CuNb intermetallic (Cmcm) by GGA-PBE (remark: doubtful) -> mean Fermi velocity 3.401 10⁵ m/s
triniobium germanide (Pm-3m) by GGA-PBEsol (remark: doubtful) -> mean Fermi velocity 3.246 10⁵ m/s
Zn2SbBr (P3m1) by GGA-PBEsol (remark: doubtful) -> mean Fermi velocity 3.784 10⁵ m/s
IrPt2 intermetallic (Immm), ε_biax = +2% in the (001) plane by revTPSS -> mean Fermi velocity 3.474 10⁵ m/s
niobium mononitride (Fm-3m) by GGA-PBEsol -> mean Fermi velocity 9.002 10⁵ m/s, shear modulus (Hill average) 136.9 GPa, Young's modulus (Hill average) 361.7 GPa, elastic constant C11 716.2 GPa, elastic constant C12 146.4 GPa, elastic constant C44 79.75 GPa; vs observed: shear modulus 165 GPa (Voigt average of elastic constants measured by neutron scattering), Young's modulus 400 GPa (sound velocity), C11 608 GPa (295 K, neutron scattering), C12 134 GPa (295 K, neutron scattering), C44 117 GPa (295 K, neutron scattering)
AgYOTe (R3m) by r²SCAN -> mean Fermi velocity 2.675 10⁵ m/s
elemental selenium (C2/m) by GGA-PBE -> mean Fermi velocity 5.563 10⁵ m/s
zirconium tungsten silicide (ZrWSi2) (Pmmm) by r²SCAN -> mean Fermi velocity 5.786 10⁵ m/s
InGaNAs (P3m1) by GGA-PBEsol (remark: doubtful) -> mean Fermi velocity 4.534 10⁵ m/s
titanium molybdenum nitride (TiMoN2) (P-3m1), lattice parameters set to HfMoN2 values by LDA -> mean Fermi velocity 3.377 10⁵ m/s
PtAg3 intermetallic (Pm-3m) by GGA-PBEsol -> mean Fermi velocity 8.230 10⁵ m/s, shear modulus (Hill average) 43.36 GPa, Young's modulus (Hill average) 118.8 GPa, elastic constant C11 184.2 GPa, elastic constant C12 137.4 GPa, elastic constant C44 65.41 GPa
SrPd intermetallic (Cmcm) by LDA (remark: doubtful) -> mean Fermi velocity 3.189 10⁵ m/s
Ni3Si (Pm-3m) by WC -> mean Fermi velocity 1.680 10⁵ m/s
InSn3 intermetallic (Fm-3m), uniaxial strain ε = +0.8% along [111] by r²SCAN (remark: doubtful) -> mean Fermi velocity 10.89 10⁵ m/s
TeSe3 (P4/mmm), uniaxial strain ε = -0.8% along [001] by r²SCAN -> mean Fermi velocity 12.82 10⁵ m/s, energy relative to the unstrained cell 0.826 meV/atom, uniaxial stress, positive in tension -1.066 GPa
MgAgAs-type NiErSb, ε_biax = -1.5% in the (001) plane by GGA-PBEsol -> mean Fermi velocity 0.931 10⁵ m/s, largest spin moment on one atom 2.636 μB, energy relative to the unstrained cell 6.158 meV/atom, mean in-plane stress, positive in tension -3.345 GPa
BaPtSb (P-6m2) by WC (remark: doubtful) -> mean Fermi velocity 4.233 10⁵ m/s
ordered Al0.5In0.5 (P4/mmm), uniaxial strain ε = +4.5% along [001] by LDA (remark: doubtful) -> mean Fermi velocity 14.00 10⁵ m/s, energy relative to the unstrained cell 7.445 meV/atom
FeCoPdRh (Pmmm) by GGA-PBEsol -> mean Fermi velocity 3.226 10⁵ m/s, spin polarisation near the Fermi level -29.56 %, largest spin moment on one atom 2.980 μB
manganese(II) telluride (P6_3/mmc) by GGA-PBEsol -> mean Fermi velocity 3.193 10⁵ m/s, largest spin moment on one atom 3.577 μB; vs observed: ordered moment 4.62 μB (for Mn, at 2 K, by neutron diffraction, on a single crystal)
CoFe2Ni intermetallic (Pmm2), lattice parameters set to CoPd2Ni values by r²SCAN (remark: doubtful) -> mean Fermi velocity 2.627 10⁵ m/s
InCu2 (P-3m1), on the lattice of AgCu2 by LDA (remark: doubtful) -> mean Fermi velocity 9.343 10⁵ m/s
barium monosilicide (Cmcm) by r²SCAN (remark: doubtful) -> mean Fermi velocity 3.293 10⁵ m/s
FeCoPdNi intermetallic (Pmmm) by GGA-PBE -> mean Fermi velocity 3.439 10⁵ m/s, spin polarisation near the Fermi level -60.82 %, largest spin moment on one atom 2.966 μB
indium germanide (In3Ge) (Fm-3m) by RPBE -> mean Fermi velocity 11.25 10⁵ m/s
ZrN (P63/mmc) by rSCAN (remark: doubtful) -> mean Fermi velocity 4.667 10⁵ m/s
NiCoO2 (R-3m) by LDA -> mean Fermi velocity 2.027 10⁵ m/s
SiGe (P63/mmc) by GGA-PBE -> mean Fermi velocity 11.68 10⁵ m/s
AgAu3 (Pm-3m), on the lattice of CuAu3 by GGA-PBEsol -> mean Fermi velocity 10.10 10⁵ m/s, shear modulus (Hill average) 46.04 GPa, Young's modulus (Hill average) 129.8 GPa, elastic constant C11 272.1 GPa, elastic constant C12 222.8 GPa, elastic constant C44 69.83 GPa
L12 PtCu3 by PBE+SOC (remark: doubtful) -> mean Fermi velocity 4.979 10⁵ m/s
β-elemental gallium by GGA-PBEsol (remark: doubtful) -> mean Fermi velocity 14.35 10⁵ m/s
ScHfCu2 intermetallic (Pm) by GGA-PBEsol -> mean Fermi velocity 2.381 10⁵ m/s